We ran r2SCAN on Ca₂MgS₃ [C2/m] and found that its V/N is 21.2 Å^3/atom.
When GaSe (gallium selenide) [P-6m2] is calculated with r²SCAN+rVV10, the V/N is 24.5 Å^3/atom. Measurements on it find a volume of 24.14 Å³/atom (diffraction).
We ran r2SCAN on BaGe (barium monogermanide) [Cmcm] (NM calculation) and found that its V/N is 33.1 Å^3/atom. Experiment gives BaGe (Cmcm) a volume of 32.45 Å³/atom (diffraction).
We ran r²SCAN+rVV10 on NiAlSb [P-3m1] and found that its V/N is 18.2 Å^3/atom.
We ran r2SCAN on CaRuO5 [P21/c] and found that its V/N is 14.4 Å^3/atom.
We ran r2SCAN on Ag₂Cu₃O₆ [P-1] and found that its V/N is 12.3 Å^3/atom.
We ran r²SCAN+rVV10 on Ga₅BiP₄ [Pmn2₁] and found that its V/N is 21.4 Å^3/atom.
When FeNi₆B₃ [P6₃mc] is calculated with PBEsol, the V/N is 8.9 Å^3/atom.
We ran r2SCAN on Gd₂MoO₅ [P6₃/mmc] and found that its V/N is 12.7 Å^3/atom.
We ran r²SCAN+U on Cu₉Mg₈Fe₃Sb₄O₂₇ [P321] and found that its V/N is 11.8 Å^3/atom.
We ran r²SCAN+rVV10 on InTaS4 [P2/c] and found that its V/N is 22.1 Å^3/atom.
We ran r²SCAN+U on Li2Fe3O5 [Pnna] and found that its V/N is 11.2 Å^3/atom.